Computed values

| Crystal | Symmetry | experimental value | Method | Remark | Formation energy from the elements [eV per atom] |
|---|---|---|---|---|---|
| rhombohedral ordered Cd0.25Zn0.75S0.75Te0.25 | #160 | - | N12 | - | -0.6 |
| cubic RuAu7 | #225 | - | PET-OMat-S (machine-learned potential) | - | 0.2 |
| rhombohedral Ag8In3Au | #160 | - | PET-MAD-S 1.6 (machine-learned potential) | - | 0.1 |
| rhombohedral Rb3Ag3As2 | #166 | - | r2SCAN meta-GGA | - | -0.4 |
| trigonal Ru4Cu5Al3 | #156 | - | MACE-MPA-0 (machine-learned potential) | - | -0.1 |
| monoclinic Zr2PdSi2 | #12 | - | DFT (PBEsol) | - | -1.0 |
| tetragonal SrRh2SiGe | #129 | - | PET-MAD-S 1.6 (machine-learned potential) | - | -0.8 |
| Au4CuZnGa2 | P4/mmm | - | rMS-RPBEl | - | -0.2 |
| Pt7Li3 | C2/m | - | PET-OMat-S (machine-learned potential) | - | -0.4 |
| tetragonal Ca2LuPt7P3 | #119 | - | optB86b-vdW | doubtful: it includes the strain energy of another functional's geometry | -1.1 |
| hexagonal NaBaAs | #189 | - | DFT (PBEsol) | - | -0.9 |
| trigonal zinc diarsenide (ZnAs2) | #164 | ZnAs2 (P21/c): formation enthalpy = -73.61 kJ/mol (emf of a molten-salt cell) | DFT (PBEsol) | - | 0.1 |